Computed values

[CHGNet 0.3.0 (machine-learned potential)] TiTaNbC3 in I4mm, +0.8% biaxial strain in the (001) plane: volume = 11.1 Å³ per atom
[DFT (PBEsol)] manganese metagermanate (MnGeO3) in R3c, no. 161, external pressure of 10 GPa (remark: not the ground state): volume = 9.5 Å³ per atom [lab value: MnGeO3 (Pbca) at ambient pressure: volume 12.20 Å³/atom (diffraction)]